Calculated properties

Crystal; Space group; Case; Theory; Result; lab value
In₃Sc₇N₂; I4/mmm; -; r2SCAN meta-GGA; "G 49 GPa; E 126 GPa"; -
Mn₂NdSr₂O₇; I4/mmm; -; r2SCAN meta-GGA; bulk modulus 159 GPa; -
ZnRh₆Zr; P4/mmm; -; r2SCAN meta-GGA; mean atomic volume 14 Å3/atom; -
CdMg₂Se₃; Cc; -; Boltzmann equation in r²SCAN+rVV10; "ratio of maximum to minimum directional lattice thermal conductivity at 300 K from the Boltzmann transport equation with the r2SCAN functional 1.16; lattice contribution to the thermal conductivity along the least conducting axis at 300 K, calculated by solving the BTE with the r²SCAN functional 4.95 W m-1 K-1; r2SCAN Boltzmann-equation mean phonon linewidth relative to frequency at 300 K 1.01 %; isotropic average of the lattice thermal conductivity tensor at 300 K (Boltzmann transport, r2SCAN meta-GGA) 5.30 W m-1 K-1"; -
Al₅Ta; P6₃22; (101̄1) facet; r²SCAN+rVV10; work function φ 4.3 eV; -
Y₂SrSi₃O₁₀; P1̄; -; r²SCAN+rVV10; "G 50 GPa; E 126 GPa"; -
strontium aluminate; P2₁/c; -; r2SCAN meta-GGA; calculated E_gap 5.1 eV; SrAl2O4 (P21): optical gap 6.5 eV (onset of fundamental absorption in VUV spectra)
B2 CoFe; -; -; revTPSS; E_form -0.1 eV atom⁻¹; -